zinc-blende AgI by r2SCAN+rVV10 -> atomic volume 34.6 Å^3/atom [lab value: volume 34.31 Å³/atom (diffraction)]
InAgLi2 (#216) by r2SCAN meta-GGA -> atomic volume 17.5 Å^3/atom [lab value: volume 17.74 Å³/atom (diffraction)]
m-Mo2Ag2O7 by r2SCAN meta-GGA -> atomic volume 13.5 Å^3/atom [lab value: Mo2Ag2O7 (P-1): volume 13.37 Å³/atom (diffraction)]
Pt4Pd4W (#139) by r2SCAN meta-GGA -> atomic volume 15.1 Å^3/atom
TcGe (Pm-3m) by r2SCAN meta-GGA -> atomic volume 14.0 Å^3/atom
LiAsH2 (#113) by r2SCAN+rVV10 -> atomic volume 14.5 Å^3/atom
AlPdMgLi (#129) by r2SCAN meta-GGA -> atomic volume 15.3 Å^3/atom
CsLiH2 (P4/mmm) by r2SCAN meta-GGA -> atomic volume 20.3 Å^3/atom
RbCsBr5Cl (#11), no spin by r2SCAN+rVV10 -> atomic volume 34.8 Å^3/atom
ScHf3C4 (Pm-3m) by r2SCAN meta-GGA -> atomic volume 12.5 Å^3/atom
Zr4Hf4N (#156) by r2SCAN meta-GGA -> atomic volume 20.8 Å^3/atom
MoNbLiO6 (#7) by r2SCAN meta-GGA -> atomic volume 11.4 Å^3/atom
TiHfSi (#139) by r2SCAN meta-GGA -> atomic volume 17.2 Å^3/atom
MgZnNBr (I212121) by r2SCAN meta-GGA -> atomic volume 18.8 Å^3/atom
K2AgCoF6 (R-3) by r2SCAN+rVV10 -> atomic volume 14.1 Å^3/atom
Hg3Zr (#221) by r2SCAN meta-GGA -> atomic volume 21.4 Å^3/atom [lab value: volume 20.79 Å³/atom (diffraction)]
Sn4MgLi3 (#123) by DFT (PBEsol) -> atomic volume 21.0 Å^3/atom
NbAg3S4 (#215) by r2SCAN meta-GGA -> atomic volume 27.7 Å^3/atom
Bi2ZrAc3Sb3 (#193) by r2SCAN+rVV10 -> atomic volume 31.7 Å^3/atom
Pt2ZrLi (#225) by r2SCAN meta-GGA -> atomic volume 16.3 Å^3/atom
InTe (#12) by r2SCAN+rVV10 -> atomic volume 34.8 Å^3/atom [lab value: InTe (Fm-3m): volume 29.22 Å³/atom (diffraction)]
GeAs2Te4 (#139) by r2SCAN meta-GGA -> atomic volume 27.9 Å^3/atom
AcTeI (#129) by r2SCAN+rVV10 -> atomic volume 36.8 Å^3/atom
Ag6NaTe4 (#139) by r2SCAN+rVV10 -> atomic volume 25.3 Å^3/atom